First-principles data

NaBiSeTe in R3m; GGA-PBEsol; shear modulus (Hill average) 18.78 GPa; Young's modulus (Hill average) 47.36 GPa; elastic constant C11 67.87 GPa; elastic constant C12 20.49 GPa; elastic constant C13 20.87 GPa
InGa3Te2Se2 in P3m1; HSE06@PBE; computed smallest direct gap 0.863 eV
rock-salt tin(II) telluride, at 1.5 GPa; GGA-PBEsol; lattice constant a 6.224 Å; density 6.786 g/cm³; mean distance to the nearest neighbour 3.112 Å; shortest distance from Sn to its first shell of neighbours 3.112 Å; longest distance from Sn to its first shell of neighbours 3.112 Å; change in volume -2.958 %; vs experiment: SnTe (Fm-3m) at ambient pressure: density = 6.45 g/cm³ (298 K); SnTe (cubic, Fm-3m) at ambient pressure: a = 6.298 Å
cubic nickel in Fm-3m; r²SCAN; volume 11 Å³ per atom; vs experiment: volume = 10.94 Å³/atom (293 K, diffraction)
rhombohedral TaSi4C5 in R3m; WC; density of states within about 0.2 eV of the Fermi level 0.274 states/eV per atom
trigonal W2S3Se in P3m1; PBE+D3(BJ); lattice constant a 3.184 Å; lattice constant c 12.30 Å; density 8.348 g/cm³; mean distance to the nearest neighbour 2.430 Å; shortest distance from S to its first shell of neighbours 2.406 Å; longest distance from S to its first shell of neighbours 2.414 Å
Ba3Mn2WO9 in P63/mmc; r²SCAN; computed gap between filled and empty bands at the mesh's k-points, which can be wider than the band gap (0 if under 0.1 eV) 0.00 eV
orthorhombic Ni3Co3Fe2 in Pmmm; GGA-PBEsol; density of states within about 0.2 eV of the Fermi level 0.824 states/eV per atom; spin polarisation near the Fermi level -54.02 %; largest spin moment on one atom 2.661 μB